DFT results

We ran HSE06 on the francium copper silver oxide Fr2CuAgO4 in Amm2 and found that its formation energy is -0.69 eV per atom. We ran PET-OMAD-S (machine-learned potential) on Sr2Al3 intermetallic in Fdd2 and found that its formation energy is -0.19 eV per atom. When Sr3YSi4 in Cm is calculated with LDA, the formation energy is -0.57 eV per atom. When the potassium niobium telluride KNbTe2 in P-6m2 is calculated with SCAN, the formation energy is -0.72 eV per atom. We ran PBEsol on ScCu4Ga intermetallic in F-43m and found that its formation energy is -0.29 eV per atom. When LaRh2Zn3 intermetallic in P6/mmm is calculated with HSE06 (remark: doubtful: it includes the strain energy of another functional's geometry), the formation energy is -0.64 eV per atom. We ran PBEsol on KTlHfF6 in P312 and found that its formation energy is -3.13 eV per atom. When PbGe4SSe4 in R3m is calculated with PBEsol, the formation energy is -0.30 eV per atom. When Na2CdGeS4 in I-4 is calculated with PBEsol, the formation energy is -0.79 eV per atom. We ran r2SCAN+SOC on the titanium tantalum vanadium carbide Ti2TaVC2 in Cm and found that its formation energy is -0.65 eV per atom. When SrSiAs2 in I-42d is calculated with PET-OMat-S (machine-learned potential), the formation energy is -0.60 eV per atom. When MgZrZn6 intermetallic in P4/mmm is calculated with PET-OMat-S (machine-learned potential), the formation energy is -0.15 eV per atom. We ran vdW-DF-cx on CuCNTe in R3m and found that its formation energy is 0.51 eV per atom. We ran SG4 on BaIn4Ge2Si in P4/mmm (remark: doubtful: it includes the strain energy of another functional's geometry) and found that its formation energy is -0.12 eV per atom. We ran PBEsol on Zr5TaAu2 intermetallic in P-4m2 and found that its formation energy is -0.34 eV per atom. When the rubidium silver chloride RbAg2Cl3 in Immm is calculated with LDA, the formation energy is -1.05 eV per atom. We ran HSE06 on SrPbS2O8 in P-3m1 and found that its formation energy is -1.85 eV per atom. When the cadmium yttrium nitride CdY3N in Pm-3m is calculated with PET-MAD-S 1.6 (machine-learned potential), the formation energy is -1.03 eV per atom. When CuAu-ordered CuInS2 is calculated with PET-OMat-S+D3(BJ) (machine-learned potential), the formation energy is -0.55 eV per atom. Experiment gives CuInS2 (I-42d) a formation enthalpy of -222 kJ/mol, or -0.574 eV per atom (give or take 0.034, from 902 to 1,110 K, by Knudsen-cell mass spectrometry). We ran r2SCAN+SOC on ordered Sc1.5In0.5YN3 in P3m1 and found that its formation energy is -1.69 eV per atom. We ran vdW-DF-cx on Pb2Sn3HgSe6 in Cm (remark: doubtful: it includes the strain energy of another functional's geometry) and found that its formation energy is -0.48 eV per atom. We ran WC on CdIn4P4S in R3m and found that its formation energy is -0.28 eV per atom. We ran PET-MAD-S 1.6 (machine-learned potential) on Pt2SnSiS2 in P21 and found that its formation energy is -0.71 eV per atom. When VMo3Cu4Al4 intermetallic in I4mm is calculated with PET-MAD-S 1.6 (machine-learned potential), the formation energy is -0.18 eV per atom. We ran r2SCAN on ordered Mg0.5Cd0.5As2 in F222 (1 + 1 superlattice) and found that its formation energy is -0.29 eV per atom. When Ba2Zn3Sn in Pmm2 is calculated with vdW-DF-C09 (remark: doubtful: it includes the strain energy of another functional's geometry), the formation energy is -0.32 eV per atom. We ran RPA@r2SCAN on MgTiRhAl intermetallic in F-43m and found that its formation energy is -0.57 eV per atom. We ran HSE06 on Ba2In3Sn intermetallic in Cm and found that its formation energy is -0.57 eV per atom. When PtPdCoNi intermetallic in Imma is calculated with HSE06, the formation energy is -0.41 eV per atom. We ran MACE-MPA-0 (machine-learned potential) on the lanthanum nickel platinum silicide La2NiPtSi2 in Pc and found that its formation energy is -0.94 eV per atom. When YAgSeS in P3m1 (3 + 3 superlattice) is calculated with r2SCAN, the formation energy is -1.50 eV per atom. We ran HSE06 on CaSc2Au3 in P4/mmm and found that its formation energy is -0.81 eV per atom.